At the r2SCAN meta-GGA level, wurtzite ZnSe shows a volume of 23 Å³ per atom. When it is measured, the volume is 22.39 Å³/atom (diffraction).